Computed values

crystal; symmetry; system; functional; remark; result; measured
MgPbO2; -; freestanding sheet; PBEsol; doubtful; E_vac − E_CBM 2.1 eV; -
monoclinic zirconium(IV) iodide (ZrI4); P2/c; uniaxial strain ∥ [100]: -2.4%; PET-OMAD-S+D3(BJ) (machine-learned potential); -; V/N 35 Å³ per atom; -
Cu9In2Sn; P-3m1; -; SCAN; doubtful: it includes the strain energy of another functional's geometry; heat of formation 0.0 eV atom⁻¹; -
Sc2BiNiO6; R3; -; PBEsol; -; "density of states within about 0.2 eV of the Fermi energy 0.412 states/eV per atom; spin polarization near the Fermi level 99.87 %; largest local spin magnetic moment μ_spin 0.778 Bohr magnetons"; -
tetragonal Li2ZnSnS4; I-42m; uniaxial strain ∥ [100]: +0.75%; LDA; -; calculated band gap E_g 1.5 eV; unstrained Li2ZnSnS4 (Pc): band gap = 2.87 eV (powder, diffuse reflectance)
TaNbV2N4; Pmm2; -; PET-OMat-S (machine-learned potential); -; lowest zone-center optical phonon frequency (negative if imaginary) 188.1 cm⁻¹; -
rhombohedral KSbN2O8; R-3; (0001) biaxial strain, ε = -1.5%; PBE+D3(BJ); -; calculated band gap E_g 2.3 eV; -
hexagonal Ca2Sc2CAs2; P-6m2; uniaxial strain ∥ [0001]: +1.2%; PET-MAD-S 1.6 (machine-learned potential); -; "elastic strain energy 1.247 meV/atom; stress along the uniaxial loading direction (positive for tension) 1.377 GPa"; -
LaCu; Pm-3m; -; PBEsol; -; calculated band gap E_g 0.0 eV; -
orthorhombic NbRu3O8; Cmmm; (100) biaxial strain, ε = -2%; SevenNet-l3i5 (machine-learned potential); -; "elastic strain energy 15.68 meV/atom; average in-plane stress (tensile positive) -11.88 GPa"; -
SnSSe; -; freestanding sheet; HSE03; -; calculated band gap E_g 1.5 eV; -
ZnSiO3; R32; +1% biaxial strain in the (0001) plane; HSE06@PBE; -; calculated band gap E_g 5.1 eV; -